DFT results

| crystal | space group | method | theoretical largest gap near EF [eV] | theoretical energy gap between occupied and unoccupied states [eV] | experimental value |
|---|---|---|---|---|---|
| indium gallium zinc oxide (InGaZnO₄) | No. 160 | HSEsol | 2.668 | 2.668 | InGaZnO4 (R-3m): band gap = 3.27 eV (powder, optical gap) |